compound & symmetry & system & functional & remark & result & expt. \\
\hline
γ-Si3N4 & Fd-3m & - & GFN1-xTB (tight binding) & - & energy relative to the P63/m structure 68.28 meV/atom & - \\
zinc-blende GaSb & F-43m & - & r2SCAN+rVV10 & without LO-TO splitting & top optical phonon 224 cm-1 & highest zone-centre phonon = 225.6 cm⁻¹ (zinc blende, Raman scattering) \\
trigonal MnFe$_2$ & #164 & - & MEAM (force field) & - & lowest optical phonon at the zone centre (negative if imaginary) 88.57 cm⁻¹ & - \\
hexagonal CdS & #186 & - & PBE+D3 & doubtful: it includes the strain energy of another functional's geometry & energy of formation -0.75 eV/atom & CdS (α, wurtzite, P63mc): formation enthalpy = -34.5 kcal/mol (298 K) \\
SnSiO4 & Cmmm & -4.5% biaxial strain in the (100) plane, other dimensions held & PBEsol & - & calculated smallest direct gap 3.110 eV & - \\
trigonal PtNiSi & #156 & - & vdW-DF-C09 & - & energy of formation -0.52 eV/atom & - \\
tetragonal PbC$_3$ & #115 & - & PBE & - & volume 12.3 Å³/atom & - \\
orthorhombic ZrTi$_2$Zn$_2$Sn$_2$ & #69 & - & LDA & - & volume 17.4 Å³/atom & - \\
monoclinic SnWO$_5$ & #8 & biaxial ε$_∥$ = +0.75%, (001) plane & r2SCAN & - & mean electron mass 1.70 m_e & - \\
monoclinic VNiGeSi & #6 & - & PBE & - & density of states within about 0.2 eV of the Fermi level 0.488 states/eV per atom & - \\
rhombohedral AuAg$_2$NiIn & #160 & - & SevenNet-l3i5 (machine-learned potential) & without LO-TO splitting & top optical phonon 212 cm-1 & - \\
CrB-type YSi & - & - & LDA (VWN) & - & density of states within about 0.2 eV of the Fermi level 0.547 states/eV per atom; mean Fermi velocity 4.240 10⁵ m/s & - \\